DFT results

compound, space group, case, method, remark, result, experiment
monoclinic CsAlSe₃, Cc, "biaxially strained by +1.6% in the (001) plane, cell otherwise fixed", PBEsol, -, lowest optical phonon at the zone centre (negative if imaginary) 19.55 cm⁻¹, -
Rb2LaBiTeS3, Pm, -, PBEsol, -, bulk modulus 34 GPa, -
tetragonal TaTi₂Mo₃, P4/mmm, -, r2SCAN, -, "density of states within about 0.2 eV of the Fermi level 1.498 states/eV per atom; Drude plasma energy (mean over directions) 7.354 eV; Drude plasma energy (in the basal plane) 7.528 eV; Drude plasma energy (along c) 6.995 eV; resistivity times mean free path, ρλ (mean over directions) 4.795 10⁻¹⁶ Ω m²; resistivity times mean free path, ρλ (in the basal plane) 4.484 10⁻¹⁶ Ω m²", -
tetragonal Cs₅HBr₄, I4/m, -, PET-MAD-S 1.6 (machine-learned potential), -, bulk modulus 11 GPa, -
AlB2-type HfB2, P6/mmm, +1% uniaxial strain along [1-100], rSCAN, -, "density of states within about 0.2 eV of the Fermi level 0.092 states/eV per atom; energy relative to the unstrained cell 1.771 meV/atom; uniaxial stress, positive in tension 5.730 GPa", -
rhombohedral PtZrF₆, R3̄, -, LDA, doubtful: it includes the strain energy of another functional's geometry, formation energy -2.61 eV per atom, -
33R-SiC, R3m, -1% biaxial strain in the (11-20) plane, PBEsol, without LO-TO splitting, highest zone-center phonon frequency 964 cm⁻¹, "unstrained SiC (3-layer polytype, F-43m): highest zone-centre phonon = 795 cm⁻¹ (Raman)"
KBaSb, P4/nmm, -, HSE06, -, density 3.311 g/cm³; mean distance to the nearest neighbour 3.441 Å; lattice constant a 5.911 Å; lattice constant c 8.561 Å; mean distance from the Ba site to its 4 nearest neighbours 3.464 Å, -
rhombohedral potassium nitrate, R3m, -, PBEsol, -, mean electron effective mass 2.62 electron masses, -
cubic antiperovskite Sr3SiO, Pm-3m, -, MACE-MPA-0 (machine-learned potential), -, volume 25.7 Å³ per atom, Sr3SiO (Pnma): volume = 25.54 Å³/atom (diffraction)
rhombohedral copper(I) nitrate, R3̄c, -, PBEsol, without LO-TO splitting, highest zone-center phonon frequency 1243 cm⁻¹, -
orthorhombic cadmium sulphate, Cmcm, using the CaSO₄ cell parameters, HSE06, -, calculated band gap 4.97 eV, -